First-principles data

We ran DFT-PBEsol on the (100) surface of Co2ZrSi2 (I4/mmm) (5.6 Å film) and found that its density of states within about 0.2 eV of the Fermi level is 1.066 states/eV per atom.
When the (112̄0) face of ordered In₀.₂₅Ga₀.₇₅P (No. 156) (5.9 Å thick layer) is calculated with DFT-PBE, the mean distance to the nearest neighbour is 2.378 Å, the distance between the film's outermost nuclei is 4.642 Å and the shortest distance between two atoms is 2.323 Å.
When V(Ga)[0] in AlGaO₃ (No. 155) (calculated in a cell of 40 atoms) is calculated with DFT-PBEsol, the net spin moment of the cell is 3 μB and the largest spin moment on one atom is 0.380 μB.
When Bi(Zr) in rutile-type ZrO₂ (substituted fraction x = 1/8) is calculated with DFT (LDA) (remark: doubtful: it includes the strain energy of another functional's geometry), the substitution energy is 7.98 eV.
When NiCo₂Si₆ (No. 164) is calculated with DFT-PBEsol, the lattice constant a is 3.759 Å and the lattice constant c is 9.267 Å.
We ran DFT-PBE on the (11-20) surface of LaNi2Si (R-3m) (6.0 Å film) and found that its computed band gap is 0.00 eV.
We ran SevenNet-l3i5 (machine-learned potential) on the (0001) face of In₃Pd₂ (No. 164) (5.6 Å thick layer) and found that its surface energy is 0.62 J/m2.
We ran DFT-PBE on the (100) surface of NbMo (Cmmm) (8.1 Å film) and found that its surface energy is 2.97 J/m2.
When Sn₂S₂SeTe (No. 156) is calculated with r²SCAN+D3(BJ) (remark: doubtful), the density of states within about 0.4 eV of the Fermi level is 0.177 states/eV per atom.
When the (010) face of ordered TaAs₀.₅P₀.₅ (No. 44) (10.2 Å thick layer) is calculated with DFT-PBE (remark: doubtful: it includes the strain energy of another functional's geometry), the surface energy is 2.51 J/m2.
When the (001) surface of Hf2TaC3 (I4/mmm) (13.6 Å film) is calculated with DFT-PBEsol, the work function is 3.43 eV.
When NbSe₄ (No. 124) is calculated with DFT-PBE, the density is 5.843 g/cm³, the mean distance to the nearest neighbour is 2.593 Å, the lattice constant a is 5.988 Å, the lattice constant c is 6.480 Å and the mean distance from Nb to its 8 nearest neighbours is 2.695 Å.
When a neutral O vacancy (site 1 of 2) in SrHfO3 (Pnma) (40-atom cell, from the pure elements) is calculated with SevenNet-0+D3(BJ) (machine-learned potential), the formation energy is 7.91 eV.
When the (010) face of Al₂GaP₃ (No. 44) (11.7 Å thick layer) is calculated with DFT (LDA), the ionization potential is 5.71 eV.
We ran vdW-DF-C09 on As(S) (next to 3 Zr) in MoZrS₄ (No. 187) (substituted fraction x = 1/16) and found that its density of states within about 0.4 eV of the Fermi level is 0.309 states/eV per atom.
When Ti substituting for Y in YNbO4 (P2/c) (1 in 4) is calculated with TPSS, the computed widest gap near the Fermi level is 2.832 eV and the computed gap between filled and empty levels is 0.338 eV. Measurements on undoped YNbO4 (C2/c) find an optical gap of 4.3 eV (luminescence excitation spectrum).
We ran DFT-PBEsol on Zn₄CdMgO₆ (No. 156) and found that its shear modulus (Hill average) is 34.10 GPa, its Young's modulus (Hill average) is 94.13 GPa, its elastic constant C11 is 178.4 GPa and its elastic constant C12 is 106.9 GPa.
We ran DFT (LDA) on HfGeO₄ (No. 65) and found that its volume is 10.7 Å³/atom. Experimentally, HfGeO4 (I41/a) has a volume of 10.34 Å³/atom (diffraction).
When AgIn₃ (No. 139) is calculated with DFT-PBE, the formation energy is 0.04 eV/atom.
When C(N) (site 4 of 4) in α-Si₃N₄ (substituted fraction x = 1/16) is calculated with revPBE, the computed widest gap near the Fermi level is 3.159 eV and the computed gap between filled and empty levels is 1.173 eV. As measured, undoped Si3N4 (P31c) has an optical gap of 5.6 eV (powder, diffuse reflectance edge).
When Wᵢ[0] in WTiC (No. 156) (pure-element reservoirs, 27-atom supercell) is calculated with PET-MAD-S 1.6 (machine-learned potential), the formation energy is 8.24 eV.
When FeSi-type CrSi is calculated with DFT-PBE, the density of states within about 0.2 eV of the Fermi level is 1.028 states/eV per atom, the spin polarisation near the Fermi level is 9.88 % and the largest spin moment on one atom is 0.423 μB.
We ran DFT (LDA) on the (112̄0) face of CdPbTe₂ (No. 166) (6.7 Å thick layer) and found that its surface energy is 0.52 J/m2.
When Zr₃SSe₅ (No. 8) is calculated with PBE+D3(BJ), the volume is 24.0 Å³/atom.